Calculated properties

wurtzite MgTe, +3% uniaxial deformation along [11̄00]
functional: r²SCAN+rVV10
average volume per atom: 34 A^3/atom
expt.: unstrained MgTe (P63mc): volume = 32.42 Å³/atom (diffraction)